Task: estimate the r2SCAN+rVV10 result for lithium zinc thiophosphate in I-4.
Answer: volume 21 Å3/atom
When it is measured, the volume is 20.96 Å³/atom (diffraction).

Task: estimate the r2SCAN result for antiperovskite trisodium oxybromide.
Answer: volume 19 Å3/atom

Q: What does r2SCAN give for Be1 Rh2 Si1 in P21?
A: The volume is 12 Å3/atom.

Task: estimate the r2SCAN result for perovskite potassium magnesium hydride.
Answer: volume 13 Å3/atom
Experimentally, KMgH3 (Pm-3m) has a volume of 13.04 Å³/atom (diffraction).

Q: What does r2SCAN give for Cu4 La1 Ni1 in Cmmm?
A: The volume is 15 Å3/atom.

Q: What does r2SCAN give for Cu1 Ge4 Zr2 in Cmcm?
A: The volume is 17 Å3/atom.

Task: estimate the PBE result for Ir1 Zr2 in I4/mmm.
Answer: volume 19 Å3/atom

Task: estimate the r2SCAN+rVV10 result for Li2 Pd1 Sb1 in F-43m.
Answer: volume 16 Å3/atom

Q: What does PBE give for Cs1 Te4 Y3 in R-3m?
A: The volume is 35 Å3/atom.

Task: estimate the HSE06 result for Cl16 F16 K7 Li1 Sc8 in Fmm2.
Answer: volume 23 Å3/atom

Q: What does r2SCAN+rVV10 give for Al2 S2 Te1 in Cc?
A: The volume is 25 Å3/atom.

Task: estimate the HSE06 result for Ca1 K1 N9 in R-3m.
Answer: volume 17 Å3/atom